First-principles data

B2 IrAl, pressurized to 4 GPa by revTPSS -> avg. Fermi velocity vF 4.157 10⁵ m/s
Ti (space group P6/mmm) by PBE -> avg. Fermi velocity vF 2.221 10⁵ m/s
InGaAsBi (space group P3m1) by PBE -> avg. Fermi velocity vF 3.218 10⁵ m/s
β′-CdAg, in the MgAg lattice by optB88-vdW (remark: doubtful) -> avg. Fermi velocity vF 14.78 10⁵ m/s
TaNbP2 (space group P-6m2), +0.75% (0001) biaxial strain by PBEsol+SOC -> avg. Fermi velocity vF 3.364 10⁵ m/s
SnZnS2 (space group P4/mmm) by LDA -> avg. Fermi velocity vF 6.430 10⁵ m/s
L11 PtCu by LDA -> avg. Fermi velocity vF 7.938 10⁵ m/s, relative total energy (Amm2 phase taken as zero) -270.4 meV atom⁻¹
WMoN2 (space group P3m1), -2% (10-10) biaxial strain by r2SCAN (remark: doubtful) -> avg. Fermi velocity vF 3.435 10⁵ m/s
AuSn2 (space group Fm-3m), in the AuGa2 lattice by LDA (remark: doubtful) -> avg. Fermi velocity vF 9.250 10⁵ m/s
Cu3Au-type Ag3Au, in the Ag3In lattice by rSCAN (remark: doubtful) -> avg. Fermi velocity vF 10.93 10⁵ m/s
CoNiSnSi (space group P4mm), -1.5% biaxial (001) strain at constant perpendicular cell length by PBEsol+SOC -> avg. Fermi velocity vF 3.563 10⁵ m/s
MnTe (space group P6_3/mmc), pressurized to 2 GPa by PBE -> avg. Fermi velocity vF 3.392 10⁵ m/s, maximum local spin moment 3.902 Bohr magnetons [experimental value: MnTe (P63/mmc): ordered moment = 4.62 μB (for Mn, at 2 K, by neutron diffraction, on a single crystal)]
AuBiO2 (space group P4mm) by PBE+D3(BJ) -> avg. Fermi velocity vF 2.277 10⁵ m/s
NiS (space group Fm-3m), -0.5% (001) biaxial strain by WC -> avg. Fermi velocity vF 7.043 10⁵ m/s
AuGaSe2 (space group P3m1), in the AuInSe2 lattice by PBE (remark: doubtful) -> avg. Fermi velocity vF 4.014 10⁵ m/s
TaN (space group P6_3/mmc), in the MoN lattice by r2SCAN (remark: doubtful) -> avg. Fermi velocity vF 5.125 10⁵ m/s
Gd2SeP (space group R-3m) by PBE -> avg. Fermi velocity vF 4.133 10⁵ m/s, maximum local spin moment 6.935 Bohr magnetons
Tl3Al (space group P-6m2), at 2 GPa by LDA -> avg. Fermi velocity vF 9.089 10⁵ m/s
As (space group Pm-3m) by r2SCAN -> avg. Fermi velocity vF 17.28 10⁵ m/s, shear modulus (VRH average) 46.59 GPa, Hill Young's modulus EH 119.4 GPa, C11 210.4 GPa, C12 31.54 GPa, C44 29.15 GPa [experimental value: As (R-3m): Young's modulus = 39 GPa]
AuAg (space group Pm-3m) by vdW-DF (remark: doubtful) -> avg. Fermi velocity vF 11.96 10⁵ m/s, energy relative to the CuPt-type phase 6.31 meV atom⁻¹
hcp Au (space group P63/mmc), +1.6% biaxial strain in the (11-20) plane, other dimensions held by r2SCAN -> avg. Fermi velocity vF 13.66 10⁵ m/s
Ni2SnBi (space group P-6m2) by PBE (remark: doubtful) -> avg. Fermi velocity vF 6.141 10⁵ m/s
ZrN (space group P63/mmc), -1% biaxial strain in the (11-20) plane by LDA (remark: doubtful) -> avg. Fermi velocity vF 4.930 10⁵ m/s
CoFe (space group Pm-3m), uniaxially strained by +3% along [111] by RPBE (remark: doubtful) -> avg. Fermi velocity vF 3.866 10⁵ m/s
CdZn2 (space group P6/mmm) by PBEsol (remark: doubtful) -> avg. Fermi velocity vF 12.71 10⁵ m/s
WRe3 (space group P4/mmm) by PBE (remark: doubtful) -> avg. Fermi velocity vF 6.240 10⁵ m/s
IrMnCoSi (space group F-43m) by PBEsol -> avg. Fermi velocity vF 5.762 10⁵ m/s, shear modulus (VRH average) 87.63 GPa, Hill Young's modulus EH 235.8 GPa, C11 326.4 GPa, C12 218.1 GPa, C44 121.0 GPa
CuAuO2 (space group R-3m), pressurized to 8 GPa by PBE -> avg. Fermi velocity vF 2.875 10⁵ m/s, spin polarization around the Fermi energy 9.30 %, maximum local spin moment 0.570 Bohr magnetons
TaCo2Ag (space group Fm-3m) by PBE -> avg. Fermi velocity vF 3.188 10⁵ m/s
ZrTe (space group P-6m2) by PBE -> avg. Fermi velocity vF 2.744 10⁵ m/s
GdYO2 (space group R3m), -1% (0001) biaxial strain by PBE -> avg. Fermi velocity vF 1.670 10⁵ m/s, maximum local spin moment 6.899 Bohr magnetons, E(ε) − E(0) 2.408 meV atom⁻¹, average of the two in-plane principal stresses (tension taken as positive) -2.075 GPa
NiCu (space group Cmmm) by rev-vdW-DF2 -> avg. Fermi velocity vF 3.247 10⁵ m/s